At the self-consistent phonons (a learned potential corrected by PBEsol, on DFT's structure as the potential relaxed it when warm) level, Cs$_{2}$NaAlF$_{6}$ [Fm$\bar{3}$m] (temperature: 300) shows a static ω$_{min}$ in the superlattice (300 K, SCPH, PBEsol-corrected MLIP) of 37 cm-1, a static ω$_{min}$ of the cell-doubling modes (SCPH, 300 K, PBEsol-corrected potential) of 48 cm-1, a static frequency ω of the lowest-lying q = 0 optical phonon at room temperature by SCPH on a PBEsol-corrected potential of 79 cm-1, a 300 K anharmonicity metric σ computed by SCPH with a machine-learned force field corrected to PBEsol of 0.28, a volume per atom at room temperature (SCPH, PBEsol-corrected ML potential) of 16.26 Å^3/atom and a SCPH phonon free energy at room temperature using a machine-learned potential corrected to PBEsol of -2.5 meV atom⁻¹. In the lab, Cs2NaAlF6 (R-3m) shows a volume of 16.42 Å³/atom (diffraction).
According to self-consistent phonons (a learned potential corrected by PBEsol, on DFT's structure as the potential relaxed it when warm), tetragonal thallium indium selenide (temperature: 300) has a static ω$_{min}$ in the superlattice (300 K, SCPH, PBEsol-corrected MLIP) of 15 cm-1, a static ω$_{min}$ of the cell-doubling modes (SCPH, 300 K, PBEsol-corrected potential) of 15 cm-1, a static frequency ω of the lowest-lying q = 0 optical phonon at room temperature by SCPH on a PBEsol-corrected potential of 21 cm-1, a static frequency of the lowest zone-center optical phonon, if polar, at room temperature (SCPH, PBEsol-corrected potential) of 21 cm-1, a 300 K anharmonicity metric σ computed by SCPH with a machine-learned force field corrected to PBEsol of 0.33 and a volume per atom at room temperature (SCPH, PBEsol-corrected ML potential) of 27.81 Å^3/atom. In experiments on TlInSe2 (I4/mcm), the volume is 27.77 Å³/atom (diffraction).